DFT results

| compound | space group | case | functional | mean atomic volume [Å³/atom] | observed |
|---|---|---|---|---|---|
| PtPdTe4 | P21/c | -1.2% uniaxial strain along [001] | DFT-r2SCAN | 24.5 | - |
| BaGeF$_{6}$ | No. 166 | ε$_{biax}$ = +1.6% in the (0001) plane | DFT-PBE | 15.0 | unstrained BaGeF6 (R-3m): volume = 13.63 Å³/atom (diffraction) |
| B4N3P | Imm2 | - | GFN1-xTB (tight binding) | 10.2 | - |
| Cd$_{2}$Be$_{2}$S$_{3}$Te | No. 156 | - | DFT-PBE | 22.1 | - |
| LaLuAl$_{2}$O$_{6}$ | No. 123 | - | DFT-PBE | 10.5 | - |
| Hf$_{2}$SnSiO$_{8}$ | No. 119 | uniaxial strain ε = +2.4% along [110] | DFT-PBE | 12.3 | - |
| In6PAs5 | Cm | -3% biaxial strain in the (100) plane | DFT-PBEsol | 26.9 | - |
| HfSi4CGe4 | R3m | at 2.5 GPa | DFT-r2SCAN | 18.7 | - |